DFT results

compound & symmetry & system & functional & volume [Å³ per atom] & experimental value \\
\hline
Ti8SnGeN4O2 & Imm2 & -3.6% biaxial strain in the (001) plane & PET-MAD-S 1.6 (machine-learned potential) & 11.1 & - \\
tetragonal ScMn$_3$Pt$_{12}$ & P4/mmm & - & GGA-PBEsol & 14.7 & - \\
tetragonal Rh$_4$CuAl$_5$ & P4/mmm & - & GGA-PBEsol & 13.2 & - \\
Hf3NbMn4 & Pmmm & - & GGA-PBEsol & 14.8 & - \\
CoSi4O10 & P4/ncc & - & vdW-DF2 & 13.4 & - \\
tetragonal Sc$_3$CoPt$_2$ & P4/mmm & +0.75% biaxial strain in the (001) plane & CHGNet 0.3.0 (machine-learned potential) & 17.1 & - \\
tetragonal Ti$_5$Ni$_4$Al & P4/mmm & - & r2SCAN meta-GGA & 14.0 & - \\
monoclinic C$_4$Cl$_6$ & C2/m & at 6 GPa & r²SCAN+D3(BJ) & 17.1 & - \\
monoclinic TaSn$_3$S$_4$Te$_4$ & Pm & - & r²SCAN+D3(BJ) & 29.9 & - \\
rhombohedral MnFe$_3$ & R$\bar{3}$m & +2.4% uniaxial strain along [0001] & PET-OMat-S (machine-learned potential) & 11.3 & - \\
YAgCuSn & F-43m & - & optPBE-vdW & 20.4 & - \\
Zn2SiO4-V & Imma & -3.6% biaxial strain in the (100) plane & rigid-ion Morse (force field) & 9.1 & unstrained Zn2SiO4 (Imma): volume 9.90 Å³/atom (diffraction) \\